Computed values

InGa4N2Sb3 (R3m) by GGA-PBEsol → cell volume per atom 22 Å³ per atom
W4S5Te3 (Cm), -2.4% biaxial strain in the (100) plane by MACE-MPA-0+D3(BJ) (machine-learned potential) → cell volume per atom 20 Å³ per atom
Hf3TiB4 (Cmmm), at 6 GPa by r2SCAN meta-GGA → computed band gap 0.0 eV
Al₂NiRu (P4mm), +0.5% strain applied along the [001] axis by GGA-PBE → lattice constant a 2.995 Å, c-axis lattice parameter 17.29 Å, D_calc 6.865 g/cm3, nearest-neighbor distance averaged over all atoms 2.544 Å, distance from ruthenium to the closest atom in its first coordination shell 2.540 Å, longest Ru bond length in the first coordination shell 3.066 Å
AlIn₂N₅Sc₂ (R3m) by PET-OMat-S+D3(BJ) (machine-learned potential) → cell volume per atom 11 Å³ per atom
Nb2Se2STe, sheet by GGA-PBEsol → density of states within about 0.2 eV of the Fermi energy 0.857 states/eV per atom
Hg₃S₂Se (Cc) by GGA-PBEsol → D_calc 7.791 g/cm3, nearest-neighbor distance averaged over all atoms 2.560 Å, lattice constant a 7.298 Å, cell parameter along the b axis 12.65 Å, c-axis lattice parameter 7.295 Å, ∠(a, c) of the conventional cell 109.4 °
AlGaO₃ (R3m), -3% axial strain along [1-100] at fixed cross-section by DFT-LDA → computed band gap 2.1 eV [expt.: AlGaO3 (alloy, R-3c): band gap 6.45 eV (film, XPS energy-loss onset)]
AgCoPdPt (Pmmm) by PET-OMat-S (machine-learned potential) → ΔEf 0.1 eV per atom
cubic BaO₃Zr, -1% strain applied along the [111] axis by PET-OMat-S (machine-learned potential) → energy difference ΔE with respect to the unstrained lattice 0.995 meV per atom, applied uniaxial stress (σ > 0 for tension) -2.131 GPa
Co₄CuP₈Y₄ (Amm2) by GGA-PBE → magnetic moment 0.1 μB/atom
HfMoO₅ (Pm), -3% strain applied along the [100] axis by HSE06@PBE → computed band gap 1.9 eV
GeNi₃Si₃Ta (Pm), +0.75% biaxial strain parallel to (001) by GGA-PBEsol → cell volume per atom 13 Å³ per atom
ZrSn2S3Se3 (P3m1) by PBE+D3(BJ) → computed band gap 0.6 eV
ordered Hf₀.₅Ti₀.₅N (P4/mmm), constrained to the HfZrN₂ lattice by GGA-PBEsol → density of states within about 0.2 eV of the Fermi energy 0.466 states/eV per atom, average Fermi velocity 6.633 10⁵ m/s
ordered K₀.₅Li₀.₅Te (P6₃/mmc) by GGA-PBE → ΔEf -0.7 eV per atom
Cu₃InO₂ (Pmma), under 4 GPa pressure by r2SCAN meta-GGA → density of states within about 0.4 eV of the Fermi energy 0.129 states/eV per atom
Mn₃Mo₃Pt₂ (P-6m2) by GGA-PBE → density of states within about 0.2 eV of the Fermi energy 0.956 states/eV per atom
Ba₂Mn₃NaO₆ (Fmmm) by PBE+U → magnetic moment 0.8 μB/atom
ordered Na₀.₅Li₀.₅Cl (P4/mmm) by PET-MAD-S 1.6 (machine-learned potential) (remark: without LO-TO splitting) → highest Γ-point phonon frequency 246 cm^-1
Al₃As₃In₂N₈ (Pm) by GGA-PBE → D_calc 5.021 g/cm3, nearest-neighbor distance averaged over all atoms 1.946 Å, lattice constant a 6.392 Å, cell parameter along the b axis 3.164 Å, c-axis lattice parameter 10.59 Å, ∠(a, c) of the conventional cell 90.40 °
CoFe₉Pt₂ (P2/m) by r2SCAN meta-GGA → magnetic moment 2.4 μB/atom
CSi₃ (R3m), -2% strain applied along the [0001] axis by GGA-PBEsol → lowest Γ-point phonon frequency excluding acoustic modes (imaginary reported as negative) 133.7 cm^-1
forsterite (Mg2SiO4) (Pnma), at 6 GPa by GGA-PBEsol → computed Eg^dir 4.981 eV [expt.: Mg2SiO4 (forsterite, Pnma) at ambient pressure: band gap 7.8 eV]
ordered Ta₀.₅Nb₀.₅Sb (Imm2) by GGA-PBEsol (remark: without LO-TO splitting) → highest Γ-point phonon frequency 239 cm^-1
CrN₂Nb (P4/mmm) by GGA-PBEsol → ΔEf -0.9 eV per atom
L10 MnNi (P4/mmm), at 9 GPa by GGA-PBEsol (remark: doubtful: the run may have ended in a false, metastable or unconverged electronic or spin state) → density of states within about 0.4 eV of the Fermi energy 0.952 states/eV per atom, maximum site-projected spin moment 2.691 μB
2H-SiC (P63mc), +1% biaxial strain in the (11-20) plane by GFN1-xTB (tight binding) → energy difference ΔE with respect to the unstrained lattice 3.201 meV per atom, average in-plane stress (tensile positive) 4.497 GPa
zinc-blende CdS (F-43m), +1.5% uniaxial strain along [111], other dimensions held by PET-OMat-S (machine-learned potential) → lowest Γ-point phonon frequency excluding acoustic modes (imaginary reported as negative) 209.1 cm^-1
Ag₂NaPS₄ (P-42c) by MACE-MPA-0+D3(BJ) (machine-learned potential) → highest zone-center phonon frequency of the computed cell 522.5 cm^-1, ΔE vs. I-42m order 53.36 meV per atom
NaSbTe₂ (P3m1) by PET-OMat-S (machine-learned potential) → Hill-averaged shear modulus GH 6.51 GPa, Young's modulus (Voigt–Reuss–Hill average) 17.20 GPa, elastic stiffness constant C11 40.77 GPa, elastic stiffness constant C12 25.51 GPa, elastic stiffness constant C13 6.39 GPa, elastic stiffness constant C33 14.92 GPa
Br₆Cs₃Lu (Fm-3m), under 1.5 GPa pressure by GGA-PBEsol → cell volume per atom 40 Å³ per atom